Computed values

Compound & Space group & Case & Functional & Remark & Result & observed \\
\hline
PdBa2H6 & Cmce & - & PBEsol & - & ΔHf -0.52 eV/atom & - \\
Ga2S2Te & I4/mmm & - & WC & - & N(E) within ~0.2 eV of EF 0.691 states/eV per atom & - \\
BaCaHfZrO6 & I-4 & +0.5% biaxial strain in the (100) plane & PBE0@PBE & - & computed band-gap energy 6.38 eV & - \\
CrAgO2 & R-3m & on the lattice of NaCrO2 & r2SCAN & - & net spin moment 0.75 Bohr magnetons per atom & - \\
TiSiCSn & Pmm2 & - & PBEsol & - & ΔHf 0.41 eV/atom & - \\
bcc Ta & - & at 8 GPa & PBEsol & - & N(E) within ~0.2 eV of EF 1.256 states/eV per atom; mean carrier speed at the Fermi energy 6.419 10⁵ m/s; Tm 3366 K & Ta (cubic, Im-3m) at ambient pressure: melting point = 2996 °C \\
Bi2Te3 & R-3m & +2.4% biaxial strain in the (0001) plane & GFN1-xTB (tight binding) & without LO-TO splitting & highest optical phonon frequency at Γ 169 1/cm & unstrained Bi2Te3 (R-3m): highest zone-centre phonon = 132.1 cm⁻¹ (Raman) \\
hexagonal VBaSe3 & P63/mmc & +2% biaxial strain in the (0001) plane, other dimensions held & PBE & - & mean nearest-neighbor separation 2.735 angstrom; shortest center-to-vertex distance in the V coordination polyhedron 2.525 angstrom; longest V–neighbour distance in the first coordination sphere 2.525 angstrom & - \\